Simulation summary

crystal & symmetry & functional & remark & highest optical phonon frequency at Γ [cm^-1] & experiment \\
\hline
AgCuSn2 & P-3m1 & GGA-PBEsol & without LO-TO splitting & 204 & - \\
SrAl2Si2 & P-3m1 & PET-OMAD-S (machine-learned potential) & without LO-TO splitting & 362 & - \\
tetragonal TiSiN & I$\bar{4}$m2 & PET-OMAD-S (machine-learned potential) & without LO-TO splitting & 651 & - \\
delafossite CuAlO$_{2}$ & R$\bar{3}$m & GGA-PBEsol & without LO-TO splitting & 754 & highest zone-centre phonon = 767.2 cm⁻¹ (rhombohedral delafossite, Raman spectroscopy) \\